First-principles data

Formula & Space group & Case & Method & Remark & Result & experiment \\
\hline
VCoSi & Pnma & (010) surface, 5.3 Å film & DFT (PBE) & - & nearest-neighbor distance averaged over all atoms 2.295 Å; film thickness t from the outermost nuclear positions 3.996 Å; separation of the closest pair of atoms 2.230 Å & - \\
trigonal AgGaO2(11-20) & P3m1, trigonal & 9.6 Å film & DFT (PBE) & doubtful: the cells may differ in a second way, such as a distortion that only some of them made, so their differences needn't come from the stated change & calculated bandgap energy 0.25 eV & bulk AgGaO2 (R-3m): optical gap = 2.38 eV (optical onset) \\
TiSeS & P-3m1 & neutral Ti vacancy (next to 6 Se), 24-atom cell & optB88-vdW & - & electronic DOS in a window of about ±0.4 eV centered on the Fermi energy 0.449 states/eV per atom & - \\
rhombohedral CdGeO6SnZn & R3, rhombohedral & - & AM05 & - & calculated bandgap energy 1.51 eV & - \\